Simulation summary

1. CuSc2ZrO (P4/mmm): r2SCAN mean atomic volume 16.3 Å3/atom
2. Au₂Fe₃MnC₂ (#6): PET-OMat-S (machine-learned potential) mean atomic volume 11.7 Å3/atom
3. LiNi₄Sb (#12): HSE06 mean atomic volume 12.0 Å3/atom
4. Zr₃HfN₄ (#47): PBEsol mean atomic volume 11.7 Å3/atom
5. Rb2PdSe2 (Immm): r2SCAN mean atomic volume 29.6 Å3/atom
6. Rb₂CN₂ (#12): HSE06 mean atomic volume 21.1 Å3/atom
7. BaMg2O3 (Immm), at 12 GPa: PET-MAD-S 1.6 (machine-learned potential) mean atomic volume 12.1 Å3/atom
8. O (#63): SCAN+rVV10 mean atomic volume 10.9 Å3/atom
9. LaAu2Zn2B (P4/mmm): MACE-MPA-0 (machine-learned potential) mean atomic volume 18.4 Å3/atom
10. Zr₂CO (#166): PBEsol mean atomic volume 12.3 Å3/atom
11. W₂InLuO₈ (#164): PET-OMat-S (machine-learned potential) mean atomic volume 19.8 Å3/atom
12. Al₂InScO₆ (#164), at 4 gigapascals: r2SCAN mean atomic volume 10.4 Å3/atom
13. Al₆Zn₃ZrHf₂ (#12): r2SCAN+rVV10 mean atomic volume 16.3 Å3/atom
14. AgPdY₂ (#123): HSE06 mean atomic volume 22.9 Å3/atom
15. Ac2YTl3Te6 (C2/m), +2% biaxial strain in the (010) plane: MACE-MPA-0 (machine-learned potential) mean atomic volume 40.1 Å3/atom
16. ZnMgSe₂ (#115), at 6 gigapascals: LDA mean atomic volume 22.1 Å3/atom
17. AlGa₂AsTe₃ (#8): SG4 mean atomic volume 27.7 Å3/atom
18. Mg4Au4Al3Ga (P-43m): r2SCAN mean atomic volume 19.8 Å3/atom
19. ZnSnSe₂ (#160): LDA mean atomic volume 25.3 Å3/atom
20. KCsSb₂O₄ (#5): r2SCAN mean atomic volume 22.7 Å3/atom
21. CsAs (Cmcm): PBEsol mean atomic volume 37.4 Å3/atom [experimental value: CsAs (P-62m): volume 37.44 Å³/atom (diffraction)]
22. InGa5B2Sb8 (R3m): PBEsol mean atomic volume 26.5 Å3/atom
23. trigonal BaSi₂ (#164), +0.75% (0001) biaxial strain: PBEsol+D3 mean atomic volume 24.3 Å3/atom [experimental value: unstrained BaSi2 (P-3m1): volume 25.20 Å³/atom (diffraction)]
24. Al₂GaSb₃ (#71): PBEsol mean atomic volume 22.5 Å3/atom
25. A15 Ta3Au (Pm-3n), +1% biaxial strain in the (001) plane: EAM (force field) mean atomic volume 19.2 Å3/atom [experimental value: unstrained Ta3Au (Pm-3n): volume 17.78 Å³/atom (diffraction)]
26. Sn₃SiGe₄ (#38): rev-vdW-DF2 mean atomic volume 28.4 Å3/atom
27. HfCdCu₂Se₂Te₂ (#42): MACE-MPA-0 (machine-learned potential) mean atomic volume 28.0 Å3/atom
28. NbV2Al3 (C2/m): PBEsol mean atomic volume 14.7 Å3/atom
29. GaHf₂B₆ (#191): MACE-MPA-0 (machine-learned potential) mean atomic volume 9.9 Å3/atom
30. Sr2PtZn (R3m): r2SCAN mean atomic volume 33.2 Å3/atom
31. MoV₇ (#139): HSE06 mean atomic volume 13.3 Å3/atom
32. ZrY₃O (#221): SevenNet-l3i5 (machine-learned potential) mean atomic volume 22.2 Å3/atom